DFT results

* ScIn₂AlO₆ (R3), lead dopant on a scandium site, 1/4 substitution: r2SCAN meta-GGA theoretical widest gap in the density of states around E_F 1.612 eV, theoretical energy gap between occupied and unoccupied states 0.087 eV
* scandium tantalate (ScTaO₄) (Cmmm), neutral vacant oxygen site (next to 1 Sc and 2 Ta), 24 atoms per supercell: HSE03 theoretical widest gap in the density of states around E_F 2.889 eV, theoretical energy gap between occupied and unoccupied states 0.686 eV
* Al2Se2ClBr (Pmm2), neutral Li interstitial, under -1.2% of biaxial strain in the (001) plane (on the ordered crystal's own axes), 24-atom cell: DFT (PBE) theoretical widest gap in the density of states around E_F 0.941 eV, theoretical energy gap between occupied and unoccupied states 0.000 eV
* HfZrN₂Cl₂, sheet: HSE06@PBE theoretical widest gap in the density of states around E_F 3.351 eV, theoretical energy gap between occupied and unoccupied states 3.351 eV
* Mo₂STe₃ (P3m1): HSE06 hybrid DFT theoretical widest gap in the density of states around E_F 0.700 eV, theoretical energy gap between occupied and unoccupied states 0.700 eV
* kesterite-type copper zinc tin sulfide, neutral vacant copper site (site 2 of 2), 32 atoms per supercell: AM05 theoretical widest gap in the density of states around E_F 0.481 eV, theoretical energy gap between occupied and unoccupied states 0.000 eV
* Sc₂Ge₂S₅, bromine dopant on a sulfur site (next to 3 Sc) in a sheet, 1/20 substitution: DFT (PBEsol) (remark: doubtful: the moment doesn't fit the electron count, so bands are partly filled on this k-mesh) theoretical widest gap in the density of states around E_F 0.747 eV, theoretical energy gap between occupied and unoccupied states 0.000 eV
* Al₇As₄Sb₃ (R3m), neutral arsenic on the antimony site (site 3 of 3), 42 atoms per supercell: PBE+D3(BJ) theoretical widest gap in the density of states around E_F 0.696 eV, theoretical energy gap between occupied and unoccupied states 0.696 eV; vs experimental value: Al7As4Sb3 (alloy, F-43m): band gap 1.64 eV (film, photocurrent spectrum)
* β-GaAlO₃ (C2/m), neutral vacant gallium site, 30 atoms per supercell: DFT (PBE) theoretical widest gap in the density of states around E_F 3.264 eV, theoretical energy gap between occupied and unoccupied states 0.000 eV; vs experimental value: GaAlO3 (alloy, R-3c): band gap 6.45 eV (film, XPS energy-loss onset)
* 2H epsilon-gallium(II) selenide: PBE+D2 theoretical widest gap in the density of states around E_F 0.957 eV, theoretical energy gap between occupied and unoccupied states 0.957 eV; vs experimental value: band gap 2.03 eV (300 K, quoted from Bube 1960)
* CaPbTe2 (P4/mmm), neutral Pb-on-Ca antisite, 32-atom cell: HSE06 hybrid DFT (remark: doubtful) theoretical widest gap in the density of states around E_F 1.587 eV
* SnWO₅ (Pm), tantalum dopant on a tungsten site (site 1 of 2), 1/4 substitution: HSE06 hybrid DFT theoretical widest gap in the density of states around E_F 2.447 eV, theoretical energy gap between occupied and unoccupied states 0.000 eV, net spin magnetic moment per cell 0.999 μB, largest single-site spin moment (m_max) 0.172 μB
* InGaAl₂O₆ (R3): DFT (PBEsol) theoretical widest gap in the density of states around E_F 3.103 eV, theoretical energy gap between occupied and unoccupied states 3.103 eV
* WSSe, sheet: HSE06 hybrid DFT theoretical widest gap in the density of states around E_F 2.440 eV, theoretical energy gap between occupied and unoccupied states 2.440 eV
* Cd₃SeTe₂ (Cm), bismuth dopant on a selenium site, 1/5 substitution: HSE06 hybrid DFT theoretical widest gap in the density of states around E_F 0.416 eV, theoretical energy gap between occupied and unoccupied states 0.248 eV, largest single-site spin moment (m_max) 0.250 μB
* BaSrO₂ (R-3m), yttrium dopant on a strontium site, 1/7 substitution: DFT-LDA theoretical widest gap in the density of states around E_F 2.211 eV, theoretical energy gap between occupied and unoccupied states 0.000 eV
* W2SSe3 (P3m1), neutral Se-on-W antisite (next to 6 Se), 24-atom cell: DFT-LDA theoretical widest gap in the density of states around E_F 0.272 eV, theoretical energy gap between occupied and unoccupied states 0.000 eV
* Ga₄P₃As (R-3m): PBEsol+D3(BJ) theoretical widest gap in the density of states around E_F 0.425 eV, theoretical energy gap between occupied and unoccupied states 0.425 eV; vs experimental value: GaP0.75As0.25 (alloy, F-43m): band gap 2.12 eV (300 K, indirect, single-crystal epitaxial film, optical measurement)
* NaCl-type cadmium(II) sulfide, neutral vacant sulfur site, 32 atoms per supercell: r2SCAN meta-GGA theoretical widest gap in the density of states around E_F 0.250 eV, theoretical energy gap between occupied and unoccupied states 0.000 eV; vs experimental value: undoped CdS (phase not stated): band gap 2.42 eV (direct, bulk)
* SnGe4STe4 (Cm): rev-vdW-DF2 (remark: doubtful: the k-points may have missed a band edge, or a crossing of bands) theoretical widest gap in the density of states around E_F 0.539 eV, theoretical energy gap between occupied and unoccupied states 0.539 eV
* HfZrGe2O8 (I-4), neutral Ge vacancy (site 1 of 2), 24-atom cell: HSE06@PBE theoretical widest gap in the density of states around E_F 3.360 eV, theoretical energy gap between occupied and unoccupied states 1.988 eV, net spin magnetic moment per cell 4 μB, largest single-site spin moment (m_max) 0.430 μB
* Na4SiGeO6 (Cm), neutral Na vacancy (site 2 of 4), 24-atom cell: DFT-LDA theoretical widest gap in the density of states around E_F 3.547 eV, theoretical energy gap between occupied and unoccupied states 0.000 eV
* zinc-blende cadmium selenide: DFT (PBE) theoretical widest gap in the density of states around E_F 0.480 eV, theoretical energy gap between occupied and unoccupied states 0.480 eV; vs experimental value: band gap 1.7 eV (zincblende, 300 K)
* Li₂Zn₂PAs (R3m), carbon dopant on a phosphorus site, +1.2% (0001) biaxial strain ({111} of the parent cubic lattice), 1 out of 4 replaced: r2SCAN meta-GGA theoretical widest gap in the density of states around E_F 0.819 eV, theoretical energy gap between occupied and unoccupied states 0.000 eV